Simulation summary

monoclinic HfGe3O8 (Cm) by MACE-MPA-0+D3(BJ) (machine-learned potential) => V/N 11.9 Å³/atom
cubic titanium orthosilicate (TiSiO4) (F-43m) by SevenNet-l3i5 (machine-learned potential) => V/N 21.0 Å³/atom
PdNiAuAg (Cm) by DFT (PBE) => V/N 15.5 Å³/atom
monoclinic GeSiN2O (Cm), +3% [010] uniaxial strain by HSE06@PBE => theoretical minimum vertical band gap 4.555 eV
trigonal RhNi2Al3 (P-3m1) by SevenNet-l3i5 (machine-learned potential) => G_Hill 36.96 GPa, aggregate Young's modulus Y (VRH) 103.2 GPa, elastic stiffness coefficient c11 235.7 GPa, elastic stiffness coefficient c12 138.4 GPa, elastic stiffness coefficient c13 119.2 GPa, elastic stiffness coefficient c33 257.4 GPa
trigonal sulfur (S) (P3_221) by SevenNet-0 (machine-learned potential) (remark: doubtful: it relaxed to a cell whose proportions differ from the given one's by over 8%) => B0 4 GPa; vs observed: S (amorphous, glassy): bulk modulus = 7.9 GPa (273 K)
monoclinic Pb3Hg2Te5 (C2/m) by DFT (PBEsol) => lattice constant a 14.57 angstrom, b lattice parameter 4.456 angstrom, unit-cell edge length c 10.81 angstrom, density 8.993 g/cm³, mean nearest-neighbor separation 3.086 angstrom, β (conventional cell) 119.1 deg
fluorite-type nickel disilicide, +1.5% [001] uniaxial strain by PET-MAD-S 1.6 (machine-learned potential) => frequency of the lowest Γ-point optical mode (negative values denote imaginary frequencies) 308.7 cm^-1
orthorhombic lanthanum tantalate (LaTaO4) (Cmc2_1), (001) plane strained biaxially by +3% by PET-MAD-S 1.6 (machine-learned potential) => V/N 14.1 Å³/atom; vs observed: unstrained LaTaO4 (Cmc21): volume = 13.63 Å³/atom (diffraction)
orthorhombic CrNbSe4 (Cmmm), keeping the CrNbS4 lattice by DFT (PBE) => magnetic moment 0.33 μ_B/atom
hexagonal gallium phosphide, +1.5% [1-100] uniaxial strain by HSE06@PBE => theoretical band-gap energy 1.98 eV; vs observed: GaP (wurtzite, P63mc): band gap = 2.13 eV (nanostructure, 4 K)
monoclinic PtNi3Ge2Si2 (Pm), +1% [010] uniaxial strain by r2SCAN meta-GGA => V/N 13.5 Å³/atom
rhombohedral Rb2TeCl3Br3 (R3m), +1.5% [11-20] uniaxial strain by DFT (PBEsol) => unit-cell edge length c 18.00 angstrom, density 3.680 g/cm³, mean nearest-neighbor separation 2.847 angstrom, smallest first-neighbour distance of chlorine 2.543 angstrom, maximum distance from Cl to its first-shell neighbors 2.546 angstrom, average transverse strain -0.388 %
trigonal CrMoN2 (P3m1) by PET-OMat-S (machine-learned potential) => frequency of the lowest Γ-point optical mode (negative values denote imaginary frequencies) 118.9 cm^-1
tetragonal Sr2TiN2I2 (I4/mmm), P = 10 GPa by HSE06 hybrid DFT => theoretical minimum vertical band gap 1.308 eV
orthorhombic PtNi3 (Pmmm), +2.4% [010] uniaxial strain by WC => magnetic moment 0.58 μ_B/atom; vs observed: unstrained Ni0.75Pt0.25 (alloy): saturation moment per atom = 0.44 μB